DFT results

Task: estimate the r²SCAN+rVV10 result for Li2WO3(TeO3) (space group #159).
Answer: maximum zone-center phonon frequency without the nonanalytic correction 934 cm-1, phonon frequency ω of the strongest Raman-active mode with 120 < ω < 400 cm⁻¹ 265 cm-1, Raman efficiency of the most intense line between 120 and 400 cm⁻¹ 284.5 10⁻⁹ per cm and steradian, total Raman scattering efficiency in the 120–400 cm⁻¹ range (excluding LO modes) 1145.0 10⁻⁹ per cm and steradian and area of the most intense Raman band in the 120–400 cm⁻¹ range as a percentage of the full-spectrum area 11 %

Task: estimate the r²SCAN result for Bi(IO3)2Cl (space group #143).
Answer: maximum zone-center phonon frequency without the nonanalytic correction 779 cm-1, phonon frequency ω of the strongest Raman-active mode with 700 < ω < 1400 cm⁻¹ 764 cm-1, Raman efficiency of the most intense line between 700 and 1400 cm⁻¹ 1122.5 10⁻⁹ per cm and steradian, total Raman scattering efficiency in the 700–1400 cm⁻¹ range (excluding LO modes) 1351.0 10⁻⁹ per cm and steradian and area of the most intense Raman band in the 700–1400 cm⁻¹ range as a percentage of the full-spectrum area 23 %

Q: What does r²SCAN give for SrAl2Ge2 (space group #164)?
A: The maximum zone-center phonon frequency without the nonanalytic correction is 311 cm-1, the min. optical phonon freq. is 82 cm-1 and the frequency ω for in-phase motion of strontium and its periodic copies is 108 cm-1.

Q: What does r²SCAN+rVV10 give for Sr2As (space group #139)?
A: The maximum zone-center phonon frequency without the nonanalytic correction is 158 cm-1, the min. optical phonon freq. is 57 cm-1 and the frequency ω for in-phase motion of strontium and its periodic copies is 101 cm-1.

Q: What does r²SCAN give for Li7Si2 (space group P-3m1)?
A: The maximum zone-center phonon frequency without the nonanalytic correction is 419 cm-1, the min. optical phonon freq. is 110 cm-1 and the RMS phonon frequency is 305 cm-1.

Q: What does r²SCAN give for B20 NiSi (space group P213)?
A: The maximum zone-center phonon frequency without the nonanalytic correction is 389 cm-1, the min. optical phonon freq. is 122 cm-1 and the RMS phonon frequency is 250 cm-1.
In experiments on NiSi (Pnma), the highest zone-centre phonon is 398 cm⁻¹ (film, Raman scattering at room temperature).

Q: What does r²SCAN give for Y2PdSi3 (space group P6/mmm)?
A: The maximum zone-center phonon frequency without the nonanalytic correction is 475 cm-1, the min. optical phonon freq. is 97 cm-1 and the RMS phonon frequency is 247 cm-1.

Q: What does r²SCAN+rVV10 give for KClF (space group I4/mmm)?
A: The maximum zone-center phonon frequency without the nonanalytic correction is 442 cm-1, the phonon frequency ω of the strongest Raman-active mode with 120 < ω < 400 cm⁻¹ is 280 cm-1, the Raman efficiency of the most intense line between 120 and 400 cm⁻¹ is 454.0 10⁻⁹ per cm and steradian, the total Raman scattering efficiency in the 120–400 cm⁻¹ range (excluding LO modes) is 603.8 10⁻⁹ per cm and steradian and the area of the most intense Raman band in the 120–400 cm⁻¹ range as a percentage of the full-spectrum area is 33 %.

Task: estimate the r²SCAN result for CsNb(PO4)2 (space group #12).
Answer: maximum zone-center phonon frequency without the nonanalytic correction 1281 cm-1, phonon frequency ω of the strongest Raman-active mode with 120 < ω < 400 cm⁻¹ 321 cm-1, Raman efficiency of the most intense line between 120 and 400 cm⁻¹ 160.1 10⁻⁹ per cm and steradian, total Raman scattering efficiency in the 120–400 cm⁻¹ range (excluding LO modes) 207.6 10⁻⁹ per cm and steradian and area of the most intense Raman band in the 120–400 cm⁻¹ range as a percentage of the full-spectrum area 23 %

Q: What does r²SCAN give for Li2NiCuP2 (space group #115)?
A: The maximum zone-center phonon frequency without the nonanalytic correction is 522 cm-1, the min. optical phonon freq. is 131 cm-1 and the RMS phonon frequency is 314 cm-1.

Q: What does r²SCAN give for CaZn(SeO3)2 (space group #14)?
A: The maximum zone-center phonon frequency without the nonanalytic correction is 787 cm-1, the phonon frequency ω of the strongest Raman-active mode with 700 < ω < 1400 cm⁻¹ is 762 cm-1, the Raman efficiency of the most intense line between 700 and 1400 cm⁻¹ is 501.2 10⁻⁹ per cm and steradian, the total Raman scattering efficiency in the 700–1400 cm⁻¹ range (excluding LO modes) is 528.2 10⁻⁹ per cm and steradian and the area of the most intense Raman band in the 700–1400 cm⁻¹ range as a percentage of the full-spectrum area is 56 %.

Task: estimate the r²SCAN result for CuInHfO4 (space group R3m).
Answer: maximum zone-center phonon frequency without the nonanalytic correction 935 cm-1

Task: estimate the r²SCAN result for TaCr3H8 (space group #221).
Answer: maximum zone-center phonon frequency without the nonanalytic correction 1444 cm-1, min. optical phonon freq. 145 cm-1 and frequency ω for in-phase motion of hydrogen and its periodic copies 1122 cm-1

Q: What does r²SCAN give for niobium dihydride (space group #186)?
A: The maximum zone-center phonon frequency without the nonanalytic correction is 1453 cm-1, the min. optical phonon freq. is 117 cm-1 and the local-mode frequency of hydrogen with the rest of the lattice clamped is 1205 cm-1.

Task: estimate the r²SCAN result for NaAg2As2 (space group #139).
Answer: maximum zone-center phonon frequency without the nonanalytic correction 263 cm-1, min. optical phonon freq. 40 cm-1 and frequency ω for in-phase motion of sodium and its periodic copies 107 cm-1

Task: estimate the r²SCAN+D4 result for mercuric chloride (space group #166).
Answer: maximum zone-center phonon frequency without the nonanalytic correction 217 cm-1, frequency ω of the phonon with the highest Raman intensity 64 cm-1, absolute Raman efficiency of the dominant line at wavenumbers greater than 50 cm⁻¹ 3735.1 10⁻⁹ per cm and steradian, combined scattering efficiency of all Raman peaks above 50 cm⁻¹ (longitudinal optical phonons omitted) 4576.9 10⁻⁹ per cm and steradian and contribution of the strongest Raman mode to the total peak area above 50 cm⁻¹ (without longitudinal optical modes) 82 %